DFT results

- Rb3Bi2(PO4)3 [C2/c]: DFT (r2SCAN) electron self-trapping energy 1.27 eV, depth of the self-trapped electron's level 2.86 eV, self-trapping energy of an electron on a metal or metalloid 1.27 eV
- BaAl2Ge2 [P-3m1]: DFT (r2SCAN) volume 24.8 Å³/atom; vs expt.: BaAl2Ge2 (I4/mmm): volume 23.56 Å³/atom (diffraction)
- Zn4TiW3O12 [Cm]: DFT (r2SCAN) net magnetic moment 0.00 μB/atom
- Na2SbOF5 [Pmn21]: hybrid DFT (HSE06) calculated band gap 4.73 eV